Computed values

Compound, Symmetry, System, Theory, Calculated bandgap [eV], observed
γ-GaSe, -, -, HSE06@PBE, 1.40, band gap = 2.0 eV
face-centered cubic Sn (110), -, t_film = 5.1 Å, r2SCAN, 0.00, "bulk Sn (α): band gap = 0.0 eV (300 K, direct)"
monoclinic ordered Sn0.25Si0.25Ge0.5SSe, Pm, -, LDA, 0.00, -
tetragonal ordered Hf0.25Zr0.25Ti0.5O2 (100), I-4m2, t_film = 10.2 Å, HSE06, 4.54, -
orthorhombic CoNiSi2 (010), Pmc2_1, t_film = 11.5 Å, PBEsol, 0.00, -
rock-salt PbSe, Fm-3m, -, GW (G₀W₀@PBE), 0.57, band gap = 0.27 eV (halite)
monoclinic In2Sc5N7, C2/m, -, TPSS, 0.91, -
TiTaSi4, F222, "(110) surface, 6.2 Å film", LDA, 0.00, -